Calculated properties

compound	symmetry	case	method	remark	magnetization M [μB/atom]	observed
MnFePdSi	-	(110) film, about 8 Å thick, with Cr for the outermost Fe	r²SCAN	-	1.7	-
trigonal EuCd2As2	P-3m1, no. 164	(0001) slab, 14.2 Å thick film	GGA-PBEsol	-	1.4	-
tetragonal TiNbO4	I-4m2, no. 119	-	GGA-PBEsol	-	0.1	-
tetragonal CsFe2As2	I4/mmm, no. 139	(101) slab, 10.8 Å thick film	r²SCAN	-	0.7	-
hexagonal Ag2Cr3S6Te	P-62m, no. 189	-	GGA-PBEsol	-	0.2	-
Ni	-	(001) slab, 10.4 Å thick film	rSCAN	doubtful	0.8	-
α-TiBr3	-	2D sheet, 2 ML	PBE+D3(BJ)	-	0.2	-
CoFe	Cmmm	(100) surface, 4.2 Å film	WC	-	2.3	-
tetragonal GdErV2O8	I-4m2, no. 119	-	HSE	-	0.8	-
tetragonal YMnAs2	P4/nmm, no. 129	(100) slab, 7.7 Å thick film	GGA-PBE	-	0.6	-
scacchite (MnCl2)	R-3m	sheet, 3 layers	rev-vdW-DF2	not the ground state	1.7	-
FeB4	-	(010)-oriented film, thickness of about 8 Å, with substitution of the outermost B by Ga	GGA-PBE	-	0.1	-
monoclinic HfVS4	C2/m, no. 12	-	r²SCAN+D3(BJ)	-	0.2	-
monoclinic Mn2CoNiP2	P2_1/m, no. 11	(010) slab, 3.4 Å thick film	GGA-PBEsol	-	1.2	-
orthorhombic CoNiB	Ima2, no. 46	-	GGA-PBEsol	doubtful	0.1	-
B2 NiMn	Pm-3m, no. 221	(110) slab, 12.2 Å thick film	GGA-PBEsol	-	2.2	-
MnZnS2	P4/mmm	-	LDA	-	1.0	-
MgFeF4	Cmmm	(100) surface, 13.3 Å film	r²SCAN	-	0.7	-
orthorhombic SrFe2O3	Cmmm, no. 65	-	GGA-PBEsol	-	1.0	-
tetragonal CrNbO4	I-4m2, no. 119	(100) slab, 3.9 Å thick film	GGA-PBEsol	-	0.5	-
CuAl2-type CrSb2	I4/mcm, no. 140	-	GGA-PBE	-	0.7	saturation moment per atom = 0.4 μB (saturation moment)
MgMnGe	P4/nmm	(100) surface, 3.9 Å film	RPBE	-	1.1	-
tetragonal CrTaO4	I4_1md, no. 109	-	BLYP	-	0.5	-
α-Sr2VO4	I4/mmm, no. 139	(001) slab, 6.3 Å thick film	AM05	-	0.1	-